At the DFT-PBEsol level, rhombohedral ordered Sn0.4Si0.2Ge0.4 [R3m] ((0001)-plane biaxial strain: -1.2%) shows a density of states within about 0.2 eV of the Fermi level of 0.137 states/eV per atom, an energy relative to the unstrained cell of 2.895 meV/atom and a mean in-plane stress, positive in tension of -1.420 GPa.

At the B3LYP level, tetragonal WO3 [P4/ncc] (+1.2% uniaxial strain along [100]) shows a calculated smallest direct gap of 2.078 eV. Experiment gives unstrained WO3 (P21/c) a smallest direct gap of 3.5 eV (direct optical gap, photoelectrochemical).

At the HSE06+D3(BJ) level, C3H20N4O10 [Fmm2] shows a calculated band gap of 6.56 eV.

At the rVV10 level, tetragonal SrNi2Ge2 [I4/mmm] shows an energy of formation of -0.49 eV per atom.

According to DFT-PBEsol, MgCd3S2Se2 [Fmm2] has a volume of 25.9 Å³ per atom.

According to DFT-PBEsol, rhombohedral CaZnPH [R-3m] has a lowest optical phonon at the zone centre (negative if imaginary) of 94.90 cm⁻¹, a mean electronic relative permittivity of 8.873 and a long-wavelength refractive index (mean over directions) of 2.979.

According to DFT-PBEsol, BaSrO2 [P-6m2] (+1% uniaxial strain along [11-20]) has a lowest optical phonon at the zone centre (negative if imaginary) of 97.33 cm⁻¹, a mean electronic relative permittivity of 4.367 and a long-wavelength refractive index (mean over directions) of 2.090.

According to DFT-PBEsol, hexagonal Zr4ZnC2Bi [P-6m2] ((10-10)-plane biaxial strain: +1%) has a volume of 17.5 Å³ per atom.

At the PET-MAD-S 1.6 (machine-learned potential) level, trigonal SiSeO [P31] shows a volume of 19.4 Å³ per atom.

At the SCAN+rVV10 level, trigonal Mo2TaSe2Te4 [P3m1] (remark: doubtful: it includes the strain energy of another functional's geometry) shows an energy of formation of -0.44 eV per atom.

According to TPSS, orthorhombic RhB2 [Pmmn] (remark: doubtful: it includes the strain energy of another functional's geometry) has an energy of formation of -0.08 eV per atom.

At the DFT-PBEsol level, monoclinic tricalcium tungstate (Ca3WO6) [P21/c] (uniaxial strain ε = +2.4% along [100]) shows a calculated band gap of 3.12 eV. When unstrained Ca3WO6 (P21/c) is measured, the band gap is 3.6 eV (powder, diffuse reflectance).

According to OFR2, Cu4Ag3Sn3 [P3m1] (remark: doubtful: it includes the strain energy of another functional's geometry) has an energy of formation of 0.14 eV per atom.

At the hybrid DFT (HSE06) level, orthorhombic La4PtO8 [Cmmm] (at 6 GPa) shows a lattice constant a of 5.417 Å, a lattice constant b of 12.49 Å, a lattice constant c of 5.297 Å, a density of 8.145 g/cm³, a mean distance to the nearest neighbour of 2.118 Å and a shortest distance from O to its first shell of neighbours of 1.948 Å.

According to DFT (r2SCAN), NaCl-type indium monotelluride (+2% strain along the [110] axis, no transverse cell relaxation) has a density of states within about 0.2 eV of the Fermi level of 0.490 states/eV per atom, a mean Fermi velocity of 9.236 10⁵ m/s, an energy relative to the unstrained cell of 2.418 meV/atom and a uniaxial stress, positive in tension of 1.204 GPa.

At the MACE-MPA-0 (machine-learned potential) level, orthorhombic AlPb2NbO6 [Amm2] (remark: doubtful: the cell is unstable against strain in DFT) shows a shear modulus (Hill average) of 44.47 GPa, a Young's modulus (Hill average) of 117.6 GPa, a Poisson's ratio (Hill average) of 0.322, a longitudinal speed of sound in a polycrystal of 4.590 km/s, a transverse speed of sound in a polycrystal of 2.350 km/s and an elastic Debye temperature of 333.4 K.

According to PET-OMat-S (machine-learned potential), monoclinic ordered SnS0.75Te0.25 [C2/c] (remark: without LO-TO splitting) has a top optical phonon of 211 cm⁻¹.

According to HSE12s, cubic LiHfPtGa [F-43m] has a calculated band gap of 1.65 eV.

At the hybrid DFT (HSE06) level, trigonal Y9Al3SO2 [P-3m1] (uniaxial strain ε = +1.5% along [0001]) shows a calculated band gap of 0.00 eV.

According to r²SCAN+D3(BJ), monoclinic C2I4O2Pt2 [C2/c] ((010)-plane biaxial strain: -0.8%) has a calculated smallest direct gap of 1.909 eV.

According to DFT (LDA), orthorhombic TiMnIrPt [Pmmm] has a net moment of 0.50 μB per atom.

At the DFT-PBEsol level, tetragonal CrNi4 [I4/m] (remark: doubtful) shows a density of states within about 0.2 eV of the Fermi level of 1.256 states/eV per atom.

According to DFT-PBEsol, NbIr2Co [Ama2] has a density of states within about 0.2 eV of the Fermi level of 0.593 states/eV per atom and an energy relative to the Cmcm structure of 19.99 meV/atom.

According to DFT-PBEsol, monoclinic Ga2Si2O7 [C2/m] has a bulk modulus of 185 GPa.